Calculated properties

According to DFT-PBEsol, IrPt2 (I4/mmm) has a basal-plane resistivity due to electron-phonon scattering at 300 K of 11.48 uOhm cm, a phonon resistivity ρph parallel to c at T = 300 K of 12.10 uOhm cm, a λe-ph of 0.631 and a mean free path of electrons at 300 K of 3.892 nm.
According to DFT-PBEsol, V2In (I4/mmm) (+3% uniaxial strain along [001], other dimensions held) has a basal-plane resistivity due to electron-phonon scattering at 300 K of 12.48 uOhm cm, a phonon resistivity ρph parallel to c at T = 300 K of 85.33 uOhm cm, a λe-ph of 0.271 and a mean free path of electrons at 300 K of 7.177 nm.
At the DFT-PBEsol level, HfN (P63/mmc) shows a basal-plane resistivity due to electron-phonon scattering at 300 K of 25.00 uOhm cm, a phonon resistivity ρph parallel to c at T = 300 K of 7.007 uOhm cm, a λe-ph of 0.355 and a mean free path of electrons at 300 K of 10.16 nm. Measurements on HfN (Fm-3m) find a resistivity of 33 μΩ cm (295 K, handbook value). Measurements on HfN (rock-salt, Fm-3m) find a resistivity of 33 μΩ cm (bulk, approximate).
According to DFT-r2SCAN, Pt2CdCu (P4mm) (remark: doubtful) has a basal-plane resistivity due to electron-phonon scattering at 300 K of 5.785 uOhm cm, a phonon resistivity ρph parallel to c at T = 300 K of 8.496 uOhm cm and a mean free path of electrons at 300 K of 14.12 nm.